{"compound": "monoclinic Mg2SiGeP2As2", "space_group": "C2, no. 5", "system": "C2 configuration, 50% heteroatomic pairs", "method": "PBEsol+D3(BJ)", "remark": "doubtful: it includes the strain energy of another functional's geometry", "energy of formation [eV/atom]": -0.25}
{"compound": "monoclinic TaAg2LiSe4", "space_group": "C2, no. 5", "method": "HSE06", "remark": "doubtful: it includes the strain energy of another functional's geometry", "energy relative to the P-42m order [meV/atom]": 228.1}
{"compound": "orthorhombic Li2MgSiS4", "space_group": "Ama2, no. 40", "method": "r2SCAN", "remark": "doubtful: it includes the strain energy of another functional's geometry", "energy relative to the I-42m order [meV/atom]": 201.8}
{"compound": "orthorhombic SnZrPb2O6", "space_group": "Pmm2, no. 25", "system": "biaxially strained by +2% in the (001) plane, cell otherwise fixed", "method": "DD-RSH-CAM", "remark": "doubtful: the k-points may have missed a band edge, or a crossing of bands", "calculated band gap [eV]": 4.53}
{"compound": "trigonal Ga2InTeSe2", "space_group": "P3m1, no. 156", "method": "PET-OMAD-S+D3(BJ) (machine-learned potential)", "shear modulus (Hill average) [GPa]": 20.04, "Young's modulus (Hill average) [GPa]": 50.74, "elastic constant C11 [GPa]": 79.77, "elastic constant C12 [GPa]": 26.33, "elastic constant C13 [GPa]": 17.46, "elastic constant C33 [GPa]": 52.30}
{"compound": "monoclinic Mo8Cr2Ta", "space_group": "C2/m, no. 12", "method": "SevenNet-l3i5 (machine-learned potential)", "shear modulus (Hill average) [GPa]": 46.72, "Young's modulus (Hill average) [GPa]": 131.9, "Poisson's ratio (Hill average)": 0.411, "longitudinal speed of sound in a polycrystal [km/s]": 5.482, "transverse speed of sound in a polycrystal [km/s]": 2.127, "elastic Debye temperature [K]": 288.6}
{"compound": "BaLaTi2N5", "space_group": "P4/mmm", "system": "+0.5% uniaxial strain along [001]", "method": "PBEsol", "density of states within about 0.2 eV of the Fermi level [states/eV per atom]": 0.604, "energy relative to the unstrained cell [meV/atom]": 0.100, "uniaxial stress, positive in tension [GPa]": 0.904}
{"compound": "monoclinic Ga6N2P3Sb", "space_group": "Pm, no. 6", "method": "MACE-MPA-0 (machine-learned potential)", "volume [Å³/atom]": 18.6}
{"compound": "tetragonal Tl2SCl4Br2", "space_group": "I4/mmm, no. 139", "method": "HSE06", "calculated band gap [eV]": 2.53}
{"compound": "cubic SiH4", "space_group": "I-43m, no. 217", "system": "-1.6% (111) biaxial strain", "method": "rVV10", "energy relative to the unstrained cell [meV/atom]": 0.334, "mean in-plane stress, positive in tension [GPa]": -0.275}
{"compound": "ThMn2Si2", "space_group": "I4/mmm", "system": "spins 120° spiral", "observed": "ThMn2Si2 (I4/mmm): volume = 16.97 Å³/atom (diffraction)", "method": "PBEsol", "volume [Å³/atom]": 16.0}
{"compound": "rhombohedral AsP3", "space_group": "R3m, no. 160", "method": "r2SCAN+D3(BJ)", "lattice constant a [Å]": 3.432, "lattice constant c [Å]": 23.09, "density [g/cm³]": 3.550, "mean distance to the nearest neighbour [Å]": 2.317, "shortest distance from P to its first shell of neighbours [Å]": 2.281, "longest distance from P to its first shell of neighbours [Å]": 2.353}
{"compound": "cubic Al2Ru", "space_group": "Fm-3m, no. 225", "system": "constrained to the PtAl2 lattice", "observed": "unstrained Al2Ru (orthorhombic TiSi2 type, Fddd): Debye temperature = 520 K (ceramic, from elastic constants, ultrasonic pulse echo)", "method": "LDA", "elastic constant C44 [GPa]": 39.89, "Poisson's ratio (Hill average)": 0.332, "longitudinal speed of sound in a polycrystal [km/s]": 5.640, "transverse speed of sound in a polycrystal [km/s]": 2.828, "elastic Debye temperature [K]": 368.6}
{"compound": "orthorhombic AlVF5", "space_group": "Immm, no. 71", "method": "MACE-MPA-0 (machine-learned potential)", "volume [Å³/atom]": 12.5}
{"compound": "tetragonal MgPd2Y3", "space_group": "P4/mmm, no. 123", "system": "constrained to the Y3Pd2Al lattice", "method": "r2SCAN", "density of states within about 0.2 eV of the Fermi level [states/eV per atom]": 0.657}
{"compound": "Zr2PtPd3Si4", "space_group": "P-4m2", "method": "r2SCAN", "volume [Å³/atom]": 16.0}
{"compound": "tetragonal AgCo6Ni", "space_group": "P4/mmm, no. 123", "method": "PBEsol", "net moment [μB/atom]": 1.33}
{"compound": "orthorhombic Ni2Sc7Te2", "space_group": "Imm2, no. 44", "system": "uniaxial strain ∥ [100]: -1.5%", "method": "SevenNet-l3i5 (machine-learned potential)", "energy relative to the unstrained cell [meV/atom]": 0.628, "uniaxial stress, positive in tension [GPa]": -0.644}
{"compound": "monoclinic Pt2La8Se2TeS3", "space_group": "C2/m, no. 12", "system": "-1.5% (100) biaxial strain", "method": "r2SCAN", "volume [Å³/atom]": 27.5}
{"compound": "tetragonal Cu8W", "space_group": "I4/mmm, no. 139", "system": "constrained to the WNi8 lattice", "method": "PBEsol", "elastic constant C33 [GPa]": 321.1, "elastic constant C44 [GPa]": 139.2, "Poisson's ratio (Hill average)": 0.382, "longitudinal speed of sound in a polycrystal [km/s]": 5.664, "transverse speed of sound in a polycrystal [km/s]": 2.473, "elastic Debye temperature [K]": 375.5}
{"compound": "orthorhombic AuCsS", "space_group": "Cmcm, no. 63", "method": "PBEsol", "bulk modulus [GPa]": 14}
{"compound": "rhombohedral V3TiTe8", "space_group": "R-3m, no. 166", "system": "UUD spin structure", "method": "rVV10+SOC", "calculated band gap [eV]": 0.00}
{"compound": "MgAl2O4", "space_group": "Cmcm", "method": "GW (G0W0@r2SCAN)", "calculated band gap [eV]": 8.22}
{"compound": "YScAlIn3Te6", "space_group": "C2", "system": "C2 order with 40% unlike pairs", "method": "r2SCAN", "lattice constant a [Å]": 7.452, "lattice constant b [Å]": 12.85, "lattice constant c [Å]": 8.272, "density [g/cm³]": 5.587, "mean distance to the nearest neighbour [Å]": 3.005}
{"compound": "BaNiCu2", "space_group": "R3m", "system": "-2% biaxial strain in the (0001) plane", "method": "r2SCAN", "density of states within about 0.2 eV of the Fermi level [states/eV per atom]": 0.562, "mean Fermi velocity [10⁵ m/s]": 4.818, "energy relative to the unstrained cell [meV/atom]": 10.19, "mean in-plane stress, positive in tension [GPa]": -3.870}
{"compound": "tetragonal NiCa2N2", "space_group": "I4/mmm, no. 139", "system": "[001], [110] shear strain component = +3.6%", "method": "r2SCAN", "largest spin moment on one atom [μB]": 1.073, "energy relative to the unstrained cell [meV/atom]": 2.283, "shear stress [GPa]": 1.322}
{"compound": "cubic Co2Rh", "space_group": "Fd-3m, no. 227", "method": "LDA", "energy of formation [eV/atom]": 0.12}
{"compound": "rhombohedral AlNaSSe", "space_group": "R3m, no. 160", "method": "SevenNet-0 (machine-learned potential)", "bulk modulus [GPa]": 59}
{"compound": "Ca2Ge3O8", "space_group": "C2/m", "method": "SevenNet-l3i5 (machine-learned potential)", "volume [Å³/atom]": 12.1}
{"compound": "monoclinic Mg2Hg4SeTe5", "space_group": "Cm, no. 8", "method": "r2SCAN", "mean electron mass [m_e]": 0.04}
{"compound": "wurtzite CdSe", "space_group": "P6_3mc, no. 186", "system": "[11-20], [0001] shear strain component = +4.5%", "observed": "unstrained CdSe (P63mc): band gap = 1.7 eV (bulk)", "method": "TPSS", "calculated band gap [eV]": 0.70}
{"compound": "ZnPd2In", "space_group": "P4/mmm", "method": "r2SCAN", "volume [Å³/atom]": 15.7}